{"compound": "C₇H₄Cl₂O", "space_group": "P2₁, No. 4", "method": "r2SCAN+D3(BJ)", "lowest zone-center optical phonon frequency (negative if imaginary) [cm^-1]": 22.38}
{"compound": "Zr₃Zn₄Si₂ (zirconium zinc silicide)", "space_group": "P6̄2m, No. 189", "method": "PBEsol", "lowest zone-center optical phonon frequency (negative if imaginary) [cm^-1]": 85.27}
{"compound": "CaCu₆Ge₂ (calcium copper germanide)", "space_group": "P4/mmm, No. 123", "method": "HSE06", "lowest zone-center optical phonon frequency (negative if imaginary) [cm^-1]": 45.48}
{"compound": "FePtSe₄ (iron platinum selenide)", "space_group": "P2₁/c, No. 14", "method": "r2SCAN", "remark": "doubtful", "lowest zone-center optical phonon frequency (negative if imaginary) [cm^-1]": 67.02}
{"compound": "CePdAs₂ (cerium palladium arsenide)", "space_group": "P4/nmm, No. 129", "method": "r2SCAN", "lowest zone-center optical phonon frequency (negative if imaginary) [cm^-1]": 54.77}
{"compound": "Li-Nb-Pt-Zn compound LiNbPtZn", "space_group": "F4̄3m, No. 216", "method": "N12", "lowest zone-center optical phonon frequency (negative if imaginary) [cm^-1]": 180.7, "extraordinary minus ordinary refractive index": 0.000}
{"compound": "NaInAsH", "space_group": "P6₃mc, No. 186", "method": "PBEsol", "lowest zone-center optical phonon frequency (negative if imaginary) [cm^-1]": 41.70}
{"compound": "Ba₂AuS₂Br", "space_group": "R3̄m, No. 166", "method": "PBEsol", "lowest zone-center optical phonon frequency (negative if imaginary) [cm^-1]": 27.36}
{"compound": "LiAg₂PSe₄", "space_group": "I4̄, No. 82", "method": "PET-MAD-S 1.6 (machine-learned potential)", "lowest zone-center optical phonon frequency (negative if imaginary) [cm^-1]": 21.06}
{"compound": "Ta-Ag compound Ta₃Ag₂", "space_group": "I4/mmm, No. 139", "method": "MACE-MPA-0 (machine-learned potential)", "lowest zone-center optical phonon frequency (negative if imaginary) [cm^-1]": 76.72}
{"compound": "TaTi₃Si₂ (tantalum titanium silicide)", "space_group": "Fmm2, No. 42", "method": "PET-OMat-S (machine-learned potential)", "lowest zone-center optical phonon frequency (negative if imaginary) [cm^-1]": 121.9}
{"compound": "SrCaS₄ (strontium calcium sulfide)", "space_group": "P4/nbm, No. 125", "method": "PBEsol", "lowest zone-center optical phonon frequency (negative if imaginary) [cm^-1]": 62.40, "onset energy of strong light absorption (abs. coeff. 10/μm) [eV]": 2.714, "reflectance R at λ = 589 nm [%]": 23.95, "refractive index at 589 nm": 2.915, "optical extinction coefficient at a wavelength of 589 nm": 0.064, "refractive index at 193 nm": 2.171}
{"compound": "K₂CaPbCl₆ (potassium calcium lead chloride)", "space_group": "Fm3̄m, No. 225", "method": "PBEsol", "lowest zone-center optical phonon frequency (negative if imaginary) [cm^-1]": -68.01, "average high-frequency dielectric constant": 2.934, "onset energy of strong light absorption (abs. coeff. 10/μm) [eV]": 4.394, "reflectance R at λ = 589 nm [%]": 9.202, "refractive index at 589 nm": 1.871, "optical extinction coefficient at a wavelength of 589 nm": 0.000}
{"compound": "Ir-Cu compound IrCu₆", "space_group": "R3̄m, No. 166", "method": "MACE-MPA-0 (machine-learned potential)", "lowest zone-center optical phonon frequency (negative if imaginary) [cm^-1]": 80.15}
{"compound": "Ti-Mo-Cu compound Ti₃Mo₂Cu", "space_group": "P4/mmm, No. 123", "method": "PET-OMat-S (machine-learned potential)", "lowest zone-center optical phonon frequency (negative if imaginary) [cm^-1]": 49.66}
{"compound": "Cd5BeS3Se3", "space_group": "P3m1", "method": "SevenNet-l3i5 (machine-learned potential)", "lowest zone-center optical phonon frequency (negative if imaginary) [cm^-1]": 20.97}
{"compound": "Hf-Fe-Cd compound HfFeCd₄", "space_group": "F4̄3m, No. 216", "method": "SevenNet-l3i5 (machine-learned potential)", "remark": "not the ground state", "lowest zone-center optical phonon frequency (negative if imaginary) [cm^-1]": -27.04}
{"compound": "Nb-W compound Nb₄W₅", "space_group": "P3̄m1, No. 164", "method": "HSE06", "lowest zone-center optical phonon frequency (negative if imaginary) [cm^-1]": 114.9}
{"compound": "KHI2", "space_group": "R-3m", "method": "AM05", "lowest zone-center optical phonon frequency (negative if imaginary) [cm^-1]": 35.21}
{"compound": "Ti-Fe-Co compound TiFeCo₄", "space_group": "F4̄3m, No. 216", "method": "MACE-MPA-0 (machine-learned potential)", "lowest zone-center optical phonon frequency (negative if imaginary) [cm^-1]": 43.02}
{"compound": "CaTa₂Sb₂O₁₁", "space_group": "Cm, No. 8", "method": "SevenNet-0 (machine-learned potential)", "lowest zone-center optical phonon frequency (negative if imaginary) [cm^-1]": -106.6}
{"compound": "Ti₆AgSe₈ (titanium silver selenide)", "space_group": "R3̄, No. 148", "method": "SevenNet-l3i5 (machine-learned potential)", "lowest zone-center optical phonon frequency (negative if imaginary) [cm^-1]": -40.58}
{"compound": "Pt₂ZnGe₂ (platinum zinc germanide)", "space_group": "P3̄m1, No. 164", "method": "r2SCAN", "lowest zone-center optical phonon frequency (negative if imaginary) [cm^-1]": 22.88}
{"compound": "Ti-Ta-Co-Cu compound Ti₃TaCo₄Cu₄", "space_group": "Pmm2, No. 25", "method": "EAM (force field)", "lowest zone-center optical phonon frequency (negative if imaginary) [cm^-1]": 73.30}
{"compound": "Ca₂ScCu₄Ge₃ (calcium scandium copper germanide)", "space_group": "P4̄m2, No. 115", "method": "PBEsol", "lowest zone-center optical phonon frequency (negative if imaginary) [cm^-1]": 66.22}
{"compound": "Cs2KHS2O8", "space_group": "C2/m", "method": "PBEsol", "lowest zone-center optical phonon frequency (negative if imaginary) [cm^-1]": -60.30, "average high-frequency dielectric constant": 2.467, "n_∞ (orientational average)": 1.571}
{"compound": "Cu-Au-Bi-Sn compound CuAuBiSn₂", "space_group": "P3m1, No. 156", "method": "PET-OMat-S (machine-learned potential)", "lowest zone-center optical phonon frequency (negative if imaginary) [cm^-1]": 42.39}
{"compound": "Zn2Si", "space_group": "Fm-3m", "method": "PBEsol", "lowest zone-center optical phonon frequency (negative if imaginary) [cm^-1]": 137.7}
{"compound": "Co3CuAl3", "space_group": "R3m", "method": "SevenNet-0 (machine-learned potential)", "lowest zone-center optical phonon frequency (negative if imaginary) [cm^-1]": 57.92}
{"compound": "PbGeP₂", "space_group": "I4̄2d, No. 122", "method": "PET-MAD-S 1.6 (machine-learned potential)", "lowest zone-center optical phonon frequency (negative if imaginary) [cm^-1]": 38.20}
{"compound": "Ruddlesden-Popper Sr2TiO4", "space_group": "I4/mmm", "lab value": "electronic permittivity 4.5 (powder, infrared reflectivity fit)", "method": "PBEsol", "lowest zone-center optical phonon frequency (negative if imaginary) [cm^-1]": 114.1, "average high-frequency dielectric constant": 5.053, "n_∞ (orientational average)": 2.248, "extraordinary minus ordinary refractive index": -0.069}
{"compound": "Rb₂K₂HgP₂ (rubidium potassium mercury phosphide)", "space_group": "R3̄m, No. 166", "method": "r2SCAN", "lowest zone-center optical phonon frequency (negative if imaginary) [cm^-1]": 46.09}